{"formula": "GaAlAs2", "sg": "P3m1", "case": "on the lattice of GaAlP2", "xc": "AM05", "calculated E_gap [eV]": 1.27}
{"formula": "orthorhombic Mg6SeTe5", "sg": "Cmmm", "case": "(001)-plane biaxial strain: +0.8%", "xc": "HSE06@PBE", "calculated E_gap [eV]": 1.17}
{"formula": "SrPbTi2O6", "sg": "P4/mmm", "case": "on the lattice of SrPbSn2O6", "experiment": "Pb0.5Sr0.5TiO3 (alloy): optical gap = 3.55 eV (film)", "xc": "r2SCAN", "calculated E_gap [eV]": 2.02}
{"formula": "monoclinic NaLiTaNbO6", "sg": "C2", "xc": "HSE06@PBE", "calculated E_gap [eV]": 5.84}
{"formula": "rhombohedral MgZnO2", "sg": "R3m", "case": "(0001)-plane biaxial strain: -3%", "experiment": "Mg0.5Zn0.5O (alloy): band gap = 4.5 eV (film, metastable solid solution)", "xc": "PBEsol", "calculated E_gap [eV]": 1.59}
{"formula": "trigonal HfSeTe", "sg": "P3m1", "case": "uniaxial strain ∥ [1-100]: +1.5%", "xc": "PBE", "calculated E_gap [eV]": 0.00}
{"formula": "zinc-blende GaN", "sg": "F-43m", "case": "+0.5% uniaxial strain along [111]", "experiment": "unstrained GaN (F-43m): band gap = 3.28 eV", "xc": "revPBE", "calculated E_gap [eV]": 1.32}
{"formula": "monoclinic AgCuAl2", "sg": "P2/m", "case": "(001)-plane biaxial strain: +1.2%", "xc": "PBE", "calculated E_gap [eV]": 0.00}
{"formula": "monoclinic Zn2ZrTiO6", "sg": "C2/m", "xc": "PBE", "calculated E_gap [eV]": 2.29}
{"formula": "hollandite KRu4O8", "case": "uniaxial strain ∥ [001]: +1%", "xc": "SCAN", "calculated E_gap [eV]": 0.00}
{"formula": "ScTaO4", "sg": "P-4m2", "case": "at 2 GPa", "xc": "GW (G0W0 from PBE)", "calculated E_gap [eV]": 3.82}
{"formula": "trigonal Cd3SeTe2", "sg": "P3m1", "xc": "HSE06", "calculated E_gap [eV]": 1.18}
{"formula": "titania(B)", "sg": "C2/m", "experiment": "band gap = 3.0 eV (TiO2 (B), n-type)", "xc": "PBE", "calculated E_gap [eV]": 2.72}
{"formula": "monoclinic CoNi3GeSi3", "sg": "Pm", "case": "[100], [010] shear strain component = +2.25%", "xc": "PBEsol", "calculated E_gap [eV]": 0.00}
{"formula": "wurtzite AlN", "sg": "P63mc", "case": "+0.75% biaxial strain in the (0001) plane", "experiment": "unstrained AlN (2H, P63mc): band gap = 6.2 eV (direct)", "xc": "GW (G0W0 from PBE)", "calculated E_gap [eV]": 5.33}
{"formula": "Bi5SbSe9", "case": "2D sheet", "xc": "PBE", "calculated E_gap [eV]": 0.76}
{"formula": "1T-SnSe2", "sg": "P-3m1", "case": "+1% biaxial strain in the (0001) plane", "experiment": "SnSe2 (P-3m1): band gap = 1.0 eV (n-type)", "xc": "LDA", "remark": "doubtful: the gap is so narrow that the bands may be crossed or inverted", "calculated E_gap [eV]": 0.06}
{"formula": "trigonal In4Te2SeS", "sg": "P3m1", "xc": "PBE0", "calculated E_gap [eV]": 1.30}
{"formula": "InAl2SbAs2", "sg": "Imm2", "xc": "HSE06@PBE", "calculated E_gap [eV]": 1.08}
{"formula": "tetragonal BaSnO2", "sg": "P4mm", "xc": "HSE06@PBE", "remark": "doubtful: the k-points may have missed a band edge, or a crossing of bands", "calculated E_gap [eV]": 1.50}
{"formula": "tetragonal Zn2SSe", "sg": "P-4m2", "case": "(110)-plane biaxial strain: -0.75%", "xc": "GLLB-SC", "calculated E_gap [eV]": 2.64}
{"formula": "monoclinic WMo3Se3Te5", "sg": "Pm", "case": "(001)-plane biaxial strain: -3%", "xc": "PBE+D3(BJ)", "calculated E_gap [eV]": 0.00}
{"formula": "orthorhombic Sn3GeO8", "sg": "Pmmm", "case": "(001)-plane biaxial strain: -0.5%", "xc": "HSE06@PBE", "calculated E_gap [eV]": 2.65}
{"formula": "Ga3AlO6", "sg": "Cm", "case": "at 9 GPa", "experiment": "Al0.5Ga1.5O3 (alloy, monoclinic beta, C2/m): band gap = 5.15 eV (film, XPS energy loss onset)", "xc": "RPBE+D3", "calculated E_gap [eV]": 3.06}